{"compound": "ScGaAl2O6", "space_group": "No. 8", "method": "MACE-MPA-0 (machine-learned potential)", "remark": "without LO-TO splitting", "ω_max(Γ) [cm⁻¹]": 725}
{"compound": "Ga2AlBN4", "space_group": "No. 6", "method": "GGA-PBEsol", "remark": "without LO-TO splitting", "ω_max(Γ) [cm⁻¹]": 896}
{"compound": "cubic BAs", "space_group": "F-43m", "method": "GGA-PBEsol", "remark": "without LO-TO splitting", "ω_max(Γ) [cm⁻¹]": 691, "expt.": "highest zone-centre phonon = 698 cm⁻¹ (zinc blende, single crystal, 294 K, Raman spectroscopy)"}
{"compound": "AgBiCl4", "space_group": "No. 12", "method": "SevenNet-l3i5+D3(BJ) (machine-learned potential)", "remark": "without LO-TO splitting", "ω_max(Γ) [cm⁻¹]": 240}
{"compound": "6H-CdI2", "space_group": "P-3m1", "system": "+3% biaxial strain in the (0001) plane", "method": "PBE+D3(BJ)", "remark": "without LO-TO splitting", "ω_max(Γ) [cm⁻¹]": 136}
{"compound": "InGaTe2", "space_group": "I222", "system": "-1.5% biaxial strain in the (001) plane", "method": "PET-MAD-S 1.6 (machine-learned potential)", "remark": "without LO-TO splitting", "ω_max(Γ) [cm⁻¹]": 211}
{"compound": "Mg2CdZnO4", "space_group": "R-3m", "method": "MACE-MPA-0 (machine-learned potential)", "remark": "without LO-TO splitting", "ω_max(Γ) [cm⁻¹]": 558}
{"compound": "TiNb2CN2", "space_group": "P3m1", "method": "SevenNet-l3i5 (machine-learned potential)", "remark": "without LO-TO splitting", "ω_max(Γ) [cm⁻¹]": 605}
{"compound": "layered hexagonal AlN", "space_group": "P63/mmc", "system": "+1.2% uniaxial strain along [0001]", "method": "GGA-PBE", "remark": "without LO-TO splitting", "ω_max(Γ) [cm⁻¹]": 685, "expt.": "AlN (F-43m): highest zone-centre phonon = 646 cm⁻¹ (film, infrared spectroscopic ellipsometry)"}
{"compound": "Ge3Si", "space_group": "No. 115", "system": "+3% shear strain between [100] and [001]", "method": "GGA-PBE", "remark": "without LO-TO splitting", "ω_max(Γ) [cm⁻¹]": 379}
{"compound": "SnWO5", "space_group": "No. 107", "method": "MACE-MPA-0 (machine-learned potential)", "remark": "without LO-TO splitting", "ω_max(Γ) [cm⁻¹]": 929}
{"compound": "zinc blende gallium(III) antimonide", "space_group": "No. 216", "method": "PET-OMat-S+D3(BJ) (machine-learned potential)", "remark": "without LO-TO splitting", "ω_max(Γ) [cm⁻¹]": 222, "expt.": "highest zone-centre phonon = 226 cm⁻¹ (by Raman scattering, on a bulk sample)"}
{"compound": "LiAuF6", "space_group": "R-3", "system": "-1.6% biaxial strain in the (0001) plane", "method": "SevenNet-0 (machine-learned potential)", "remark": "without LO-TO splitting", "ω_max(Γ) [cm⁻¹]": 572}
{"compound": "zinc blende gallium monoarsenide", "system": "+2% uniaxial strain along [111]", "method": "GGA-PBEsol", "remark": "without LO-TO splitting", "ω_max(Γ) [cm⁻¹]": 261, "expt.": "unstrained GaAs (F-43m): highest zone-centre phonon = 267.5 cm⁻¹ (zone-centre TO phonon)"}
{"compound": "Mo2Se3Te", "space_group": "No. 156", "system": "-1% uniaxial strain along [11-20]", "method": "PBE+D3(BJ)", "remark": "without LO-TO splitting", "ω_max(Γ) [cm⁻¹]": 344}
{"compound": "CuAu-I ordered InGaAs2", "method": "PW91", "remark": "without LO-TO splitting", "ω_max(Γ) [cm⁻¹]": 231}
{"compound": "γ-gallium monoselenide", "system": "-1.5% biaxial strain in the (0001) plane", "method": "PBE+D3(BJ)", "remark": "without LO-TO splitting", "ω_max(Γ) [cm⁻¹]": 309, "expt.": "unstrained GaSe (γ, R3m): highest zone-centre phonon = 307.4 cm⁻¹ (single crystal, 298 K, A1 mode, Raman scattering)"}
{"compound": "TaNbP2", "space_group": "P-6m2", "method": "optB88-vdW", "remark": "without LO-TO splitting", "ω_max(Γ) [cm⁻¹]": 391}
{"compound": "TiVMoSi6", "space_group": "No. 3", "method": "PET-MAD-S 1.6 (machine-learned potential)", "remark": "without LO-TO splitting", "ω_max(Γ) [cm⁻¹]": 423}
{"compound": "boron nitride", "space_group": "No. 194", "system": "+1% biaxial strain in the (0001) plane", "method": "r2SCAN+rVV10", "remark": "without LO-TO splitting", "ω_max(Γ) [cm⁻¹]": 1320, "expt.": "unstrained BN (hexagonal, AA' stacking, P63/mmc): highest zone-centre phonon = 1367 cm⁻¹ (infrared spectroscopy)"}
{"compound": "Sr2ZrSnO6", "space_group": "No. 12", "method": "DFT-LDA", "remark": "without LO-TO splitting", "ω_max(Γ) [cm⁻¹]": 791}
{"compound": "trilithium bismuthide", "space_group": "No. 194", "method": "PBEsol+D3(BJ)", "remark": "without LO-TO splitting", "ω_max(Γ) [cm⁻¹]": 443}
{"compound": "CaHfLi2Sn4", "space_group": "P4/mmm", "method": "rev-vdW-DF2", "remark": "without LO-TO splitting", "ω_max(Γ) [cm⁻¹]": 285}
{"compound": "TiMoS4", "space_group": "No. 187", "method": "GFN1-xTB (tight binding)", "remark": "doubtful: it relaxed to a cell whose proportions differ from the given one's by over 8%; without LO-TO splitting", "ω_max(Γ) [cm⁻¹]": 396}
{"compound": "WNbO4", "space_group": "No. 47", "method": "CHGNet 0.3.0 (machine-learned potential)", "remark": "doubtful: it relaxed to a cell whose proportions differ from the given one's by over 8%; without LO-TO splitting", "ω_max(Γ) [cm⁻¹]": 508}
{"compound": "PtAu", "space_group": "P4/mmm", "system": "+1% biaxial strain in the (110) plane, other dimensions held", "method": "GGA-PBEsol", "remark": "without LO-TO splitting", "ω_max(Γ) [cm⁻¹]": 167}
{"compound": "rock salt vanadium(IV) carbide", "space_group": "No. 225", "system": "at 10 GPa", "method": "GGA-PBEsol", "remark": "without LO-TO splitting", "ω_max(Γ) [cm⁻¹]": 605}
{"compound": "beta-mercury(II) sulfide", "space_group": "No. 216", "method": "GGA-PBEsol", "remark": "without LO-TO splitting", "ω_max(Γ) [cm⁻¹]": 171, "expt.": "HgS (F-43m): highest zone-centre phonon = 177 cm⁻¹ (film, optical spectra)"}
{"compound": "Hf6BSn2", "space_group": "No. 189", "method": "PET-OMat-S (machine-learned potential)", "remark": "without LO-TO splitting", "ω_max(Γ) [cm⁻¹]": 491}
{"compound": "Pb2AlBiO6", "space_group": "No. 225", "method": "SevenNet-l3i5 (machine-learned potential)", "remark": "without LO-TO splitting", "ω_max(Γ) [cm⁻¹]": 685}
{"compound": "2H-SiGe", "method": "GGA-PBE", "remark": "without LO-TO splitting", "ω_max(Γ) [cm⁻¹]": 397, "expt.": "Si0.5Ge0.5 (diamond-type random alloy, Fd-3m): highest zone-centre phonon = 490 cm⁻¹ (film, 300 K, Raman scattering)"}
{"compound": "CuAu-ordered AISe", "space_group": "No. 115", "system": "+3% biaxial strain in the (110) plane", "method": "r2SCAN+rVV10", "remark": "without LO-TO splitting", "ω_max(Γ) [cm⁻¹]": 214, "expt.": "unstrained AgInSe2 (I-42d): highest zone-centre phonon = 219 cm⁻¹ (single crystal, polarised far-infrared reflectivity at room temperature)"}